{"compound": "half-Heusler ScRhTe", "system": "temperature: 300, carriers: electrons, doping: 19", "method": "derived from HSE06 and from r2SCAN's bands with HSE06's correction to the gap (with spin-orbit coupling)", "theoretical energy gap including spin-orbit interaction [eV]": 0.93}
{"compound": "rhombohedral RbSmSe2", "space_group": "R-3m", "method": "r2SCAN's bands with HSE06's correction to the gap (with spin-orbit coupling)", "remark": "4f levels left out", "theoretical energy gap including spin-orbit interaction [eV]": 2.49}
{"compound": "monoclinic Hg2NbCl7", "space_group": "Cc", "system": "temperature: 300, bands: hse06, carriers: holes, doping: 19", "method": "derived from HSE06 and from r2SCAN's bands fitted to HSE06's (with spin-orbit coupling)", "theoretical energy gap including spin-orbit interaction [eV]": 2.58}
{"compound": "orthorhombic LuSI", "space_group": "Pmmn", "system": "temperature: 300, carriers: holes, doping: 19", "method": "derived from HSE06 and from r2SCAN's bands with HSE06's correction to the gap (with spin-orbit coupling)", "theoretical energy gap including spin-orbit interaction [eV]": 3.14}
{"compound": "orthorhombic CuAlSeS", "space_group": "I2_12_12_1", "system": "temperature: 300, bands: hse06, carriers: holes, doping: 19", "method": "derived from HSE06 and from r2SCAN's bands fitted to HSE06's (with spin-orbit coupling)", "theoretical energy gap including spin-orbit interaction [eV]": 2.61}
{"compound": "tetragonal AuBI4", "space_group": "P-42c", "system": "temperature: 300, bands: hse06, carriers: holes, doping: 19", "method": "derived from HSE06 and from r2SCAN's bands fitted to HSE06's (with spin-orbit coupling)", "theoretical energy gap including spin-orbit interaction [eV]": 2.80}
{"compound": "NaLiS", "space_group": "P4/nmm", "system": "temperature: 300, bands: hse06, carriers: holes, doping: 19", "method": "derived from HSE06 and from r2SCAN's bands fitted to HSE06's (with spin-orbit coupling)", "theoretical energy gap including spin-orbit interaction [eV]": 4.17}
{"compound": "tetragonal Dy2O2Te", "space_group": "I4/mmm", "method": "derived from HSE06 and from r2SCAN's bands with HSE06's correction to the gap (with spin-orbit coupling)", "remark": "4f levels left out", "theoretical energy gap including spin-orbit interaction [eV]": 1.70}
{"compound": "rock-salt AgCl", "space_group": "Fm-3m", "system": "temperature: 300, carriers: holes, doping: 19", "method": "r2SCAN's bands with HSE06's correction to the gap (with spin-orbit coupling)", "theoretical energy gap including spin-orbit interaction [eV]": 2.36, "measured": "band gap 3.25 eV (indirect)"}
{"compound": "monoclinic Ba2HgCdTe4", "space_group": "P2_1/m", "system": "temperature: 300, bands: hse06, carriers: electrons, doping: 19", "method": "derived from HSE06 and from r2SCAN's bands fitted to HSE06's (with spin-orbit coupling)", "theoretical energy gap including spin-orbit interaction [eV]": 1.52}
{"compound": "tetragonal InGeSbO6", "space_group": "P4_2nm", "system": "temperature: 300, bands: hse06, carriers: holes, doping: 19", "method": "derived from HSE06 and from r2SCAN's bands fitted to HSE06's (with spin-orbit coupling)", "theoretical energy gap including spin-orbit interaction [eV]": 2.74}
{"compound": "monoclinic NiGe2Se4", "space_group": "P2/m", "system": "gap: HSE06, wavelength: 1550, thickness: 500", "method": "HSE06, changed by as much as spin-orbit coupling changes PBE's", "theoretical energy gap including spin-orbit interaction [eV]": 1.28}
{"compound": "hexagonal LaSeF", "space_group": "P6_3/mmc", "system": "temperature: 300, carriers: holes, doping: 19", "method": "r2SCAN's bands with HSE06's correction to the gap (with spin-orbit coupling)", "theoretical energy gap including spin-orbit interaction [eV]": 2.48, "measured": "band gap 2.81 eV (powder, diffuse reflectance)"}
{"compound": "orthorhombic BaYAgTe3", "space_group": "Cmcm", "system": "gap: HSE06, wavelength: 589, thickness: 500", "method": "HSE06 (with r2SCAN's spin-orbit coupling added)", "theoretical energy gap including spin-orbit interaction [eV]": 1.13, "theoretical band gap indirectness with SOC (E_dir − E_g) [eV]": 0.36}
{"compound": "Li2ThN2", "space_group": "P-3m1", "system": "temperature: 300, carriers: holes, doping: 19", "method": "derived from HSE06 and from r2SCAN's bands with HSE06's correction to the gap (with spin-orbit coupling)", "theoretical energy gap including spin-orbit interaction [eV]": 3.19}
{"compound": "tetragonal Cu3In3Te4I4", "space_group": "P-4", "system": "gap: HSE06, wavelength: 589, thickness: 500", "method": "HSE06, changed by as much as spin-orbit coupling changes PBE's", "theoretical energy gap including spin-orbit interaction [eV]": 1.34}
{"compound": "MoSeS", "space_group": "P-6m2", "system": "temperature: 300, bands: hse06, carriers: holes, doping: 19", "method": "derived from HSE06+D3 and from r2SCAN's bands fitted to HSE06's (with spin-orbit coupling)", "theoretical energy gap including spin-orbit interaction [eV]": 1.06, "measured": "MoSeS (P3m1): optical gap 1.78 eV (film, 1 layer, 0 K, photoluminescence of the neutral exciton)"}
{"compound": "monoclinic InTiTaO6", "space_group": "Pc", "method": "derived from HSE06 and from r2SCAN's bands fitted to HSE06's (with spin-orbit coupling)", "theoretical energy gap including spin-orbit interaction [eV]": 4.87}
{"compound": "tetragonal KN3", "space_group": "I4/mcm", "system": "temperature: 300, bands: hse06, carriers: holes, doping: 19", "method": "derived from HSE06 and from r2SCAN's bands fitted to HSE06's (with spin-orbit coupling)", "theoretical energy gap including spin-orbit interaction [eV]": 5.52}
{"compound": "CaSnO3", "space_group": "R-3", "system": "temperature: 300, carriers: electrons, doping: 19", "method": "r2SCAN's bands with HSE06's correction to the gap (with spin-orbit coupling)", "theoretical energy gap including spin-orbit interaction [eV]": 4.79, "measured": "band gap 4.4 eV (powder, optical absorption)"}
{"compound": "rhombohedral BiScBr6", "space_group": "R3", "system": "temperature: 300, bands: hse06, carriers: holes, doping: 19", "method": "derived from HSE06 and from r2SCAN's bands fitted to HSE06's (with spin-orbit coupling)", "theoretical energy gap including spin-orbit interaction [eV]": 3.18}
{"compound": "trigonal BaMg2Bi2", "space_group": "P-3m1", "system": "temperature: 300, bands: hse06, carriers: electrons, doping: 19", "method": "derived from HSE06 and from r2SCAN's bands fitted to HSE06's (with spin-orbit coupling)", "theoretical energy gap including spin-orbit interaction [eV]": 0.44}
{"compound": "tetragonal SrPb3Ti4O12", "space_group": "I4mm", "system": "temperature: 300, bands: hse06, carriers: holes, doping: 19", "method": "derived from HSE06 and from r2SCAN's bands fitted to HSE06's (with spin-orbit coupling)", "theoretical energy gap including spin-orbit interaction [eV]": 3.17}
{"compound": "TlNbCl6", "space_group": "R-3", "system": "temperature: 300, bands: hse06, carriers: holes, doping: 19", "method": "derived from HSE06 and from r2SCAN's bands fitted to HSE06's (with spin-orbit coupling)", "theoretical energy gap including spin-orbit interaction [eV]": 3.09}
{"compound": "monoclinic PtI2", "space_group": "C2/m", "system": "temperature: 300, carriers: electrons, doping: 19", "method": "r2SCAN's bands with HSE06's correction to the gap (with spin-orbit coupling)", "theoretical energy gap including spin-orbit interaction [eV]": 1.44}
{"compound": "hexagonal MgSe", "space_group": "P6_3/mmc", "system": "temperature: 300, carriers: holes, doping: 19", "method": "r2SCAN's bands with HSE06's correction to the gap (with spin-orbit coupling)", "theoretical energy gap including spin-orbit interaction [eV]": 2.89, "measured": "MgSe (zinc blende, F-43m): band gap 4.05 eV (300 K)"}
{"compound": "Cs2Sn2O3", "space_group": "R-3m", "system": "temperature: 300, carriers: holes, doping: 19", "method": "derived from HSE06 and from r2SCAN's bands with HSE06's correction to the gap (with spin-orbit coupling)", "theoretical energy gap including spin-orbit interaction [eV]": 1.61}
{"compound": "tetragonal MgGa2Te4", "space_group": "P-42m", "system": "temperature: 300, carriers: electrons, doping: 19", "method": "r2SCAN's bands with HSE06's correction to the gap (with spin-orbit coupling)", "theoretical energy gap including spin-orbit interaction [eV]": 1.25}
{"compound": "gamma-PdCl2", "system": "temperature: 300, bands: hse06, carriers: holes, doping: 19", "method": "derived from HSE06 and from r2SCAN's bands fitted to HSE06's (with spin-orbit coupling)", "theoretical energy gap including spin-orbit interaction [eV]": 2.08}
{"compound": "YSnSbO6", "space_group": "P312", "method": "HSE06 hybrid DFT", "theoretical energy gap including spin-orbit interaction [eV]": 5.06, "energy above the lowest-energy combination of other phases [meV/atom]": 11}
{"compound": "Li6BeO4", "space_group": "Cmcm", "system": "temperature: 300, bands: hse06, carriers: holes, doping: 19", "method": "derived from HSE06 and from r2SCAN's bands fitted to HSE06's (with spin-orbit coupling)", "theoretical energy gap including spin-orbit interaction [eV]": 7.06}
{"compound": "rhombohedral TlSmSe2", "space_group": "R-3m", "system": "temperature: 300, carriers: holes, doping: 19", "method": "derived from HSE06 and from r2SCAN's bands with HSE06's correction to the gap (with spin-orbit coupling)", "remark": "4f levels left out", "theoretical energy gap including spin-orbit interaction [eV]": 1.64}